DFT results

LaRu3Si2 (space group P6/mmm), +3% biaxial strain in the (0001) plane by GGA-PBEsol => lattice parameter along the a axis 5.778 Å, crystallographic density Dx 8.363 g cm⁻³, avg. NN distance rNN 2.547 Å, shortest Ru–X distance (X in the first shell) 2.390 Å, longest Ru–neighbour distance in the first coordination sphere 2.390 Å, out-of-plane strain normal to (0001) -4.750 % [expt.: unstrained LaRu3Si2 (P6/mmm): a = 5.676, c = 3.558 Å (powder XRD at room temperature)]
Sn2SSe (space group R-3m), at 2 GPa by GGA-PBE => lattice parameter along the a axis 4.164 Å, c 20.36 Å, crystallographic density Dx 5.678 g cm⁻³, avg. NN distance rNN 2.923 Å, average of the 6 shortest interatomic distances from the Sn site 2.943 Å